Calculated properties

As measured, unstrained ZnTe (P63mc) has a volume of 27.59 Å³/atom (diffraction). wurtzite zinc telluride (biaxial ε∥ = +3%, (11-20) plane) was studied in HSE06 hybrid DFT, where its volume per atom equals 30.2 Å³/atom.
Measurements on unstrained CuMnO2 (C2/m) find a volume of 11.38 Å³/atom (diffraction). Within DFT (PBEsol), CuMnO2 (No. 2) (-2% [100] uniaxial strain) is found to have a volume per atom of 11.1 Å³/atom.
Ru2NiAl2 (No. 107) (-2.4% [001] uniaxial strain) was studied in PET-OMat-S (machine-learned potential), where its volume per atom equals 13.0 Å³/atom.
Within SevenNet-0 (machine-learned potential), RuGaO3 (No. 148) is found to have a volume per atom of 10.4 Å³/atom.
Within SevenNet-0 (machine-learned potential), Ba2AuS2Br (R-3m) is found to have a volume per atom of 38.0 Å³/atom.
Within PET-OMat-S (machine-learned potential), LaPd4Al3 (C2/m) (-1% biaxial strain in the (0001) plane) is found to have a volume per atom of 17.8 Å³/atom.
Ti5Sn (No. 65) was studied in DFT (PBEsol), where its volume per atom equals 17.2 Å³/atom.
Within DFT (PBEsol), In3Ag2Co2Sb3 (No. 156) is found to have a volume per atom of 20.7 Å³/atom.